Benchmark for NbSb2 (C2/m)

Density. Calculations give 8.33 g/cm³ with HSE06, 8.07 g/cm³ with PBE, 8.405 g/cm³ with PBEsol, 8.13 g/cm³ with r2SCAN, 8.22 g/cm³ with r²SCAN+rVV10 and 8.2 g/cm³ with vdW-DF3-opt2. In the lab it is 8.22 g/cm³ (monoclinic).

Volume. Calculations give 22.18 Å³/atom with PET-OMAD-S (machine-learned potential), 22.16 Å³/atom with PBEsol, 22.64 Å³/atom with r²SCAN+rVV10, 23.09 Å³/atom with SevenNet-l3i5 (machine-learned potential), 22.71 Å³/atom with MACE-MPA-0 (machine-learned potential), 22.72 Å³/atom with vdW-DF3-opt2, 22.91 Å³/atom with r2SCAN, 22.72 Å³/atom with WC, 22.35 Å³/atom with HSE06 and 23.03 Å³/atom with PBE. Measurements give 22.25 Å³/atom (130 K, diffraction).